Simulation summary

Ir2MoO7 (P21/c) / r2SCAN+rVV10 / volume 11.1 Å³ per atom
MgHfZn2 (Cmcm, No. 63) / r2SCAN meta-GGA / volume 17.9 Å³ per atom
RbCuHfS3 (Cmcm, No. 63) / r2SCAN meta-GGA / volume 22.4 Å³ per atom
Bi2FeTe5 (C2/m, No. 12) / r2SCAN+rVV10 / volume 31.3 Å³ per atom
NiAs-type CoSe / r2SCAN+rVV10 / volume 15.4 Å³ per atom [measured: volume 15.12 Å³/atom (diffraction)]
AgBi3 (P-1) / r2SCAN+rVV10 / volume 30.5 Å³ per atom
PtIn2Te5 (Pmma, No. 51) / r2SCAN+rVV10 / volume 32.6 Å³ per atom
CuIn2Ge2N5 (P1) / r2SCAN meta-GGA / volume 12.8 Å³ per atom